First-principles data

At the PBE+U level, pyrite-type nickel disulfide (#205) shows a mean atomic volume of 16.5 Å³/atom. In experiments on NiS2 (Pa-3), the volume is 15.24 Å³/atom (135 K, diffraction).
At the rev-vdW-DF2 level, CaAl4O7 (C2/c) shows a mean atomic volume of 12.6 Å³/atom. In experiments on it, the volume is 12.32 Å³/atom (diffraction).
According to LAK, tetragonal Ga4GePb4S12 (#114) has a mean atomic volume of 25.5 Å³/atom. In experiments on Ga4GePb4S12 (P-421c), the volume is 23.43 Å³/atom (293 K, diffraction).
According to r²SCANh, AgNbO3 (Pbcm) has a mean atomic volume of 12.2 Å³/atom. In the lab, it shows a volume of 12.15 Å³/atom (292 K, diffraction).